beta-gallium monoselenide, -1% axial strain in the [11-20] direction by HSE06+D3 -> computed lowest direct band-gap energy E_dir 2.050 eV, ΔE vs. the undeformed cell 1.232 meV atom⁻¹, uniaxial stress σ (positive in tension) -0.929 GPa [measured: unstrained GaSe (P63/mmc): smallest direct gap 1.97 eV (powder, diffuse reflectance)]
Ge1 O3 Ti1 in P4mm, under 8 GPa pressure by HSEsol -> computed lowest direct band-gap energy E_dir 3.719 eV, hole effective mass (harmonic mean over directions) 0.531 m0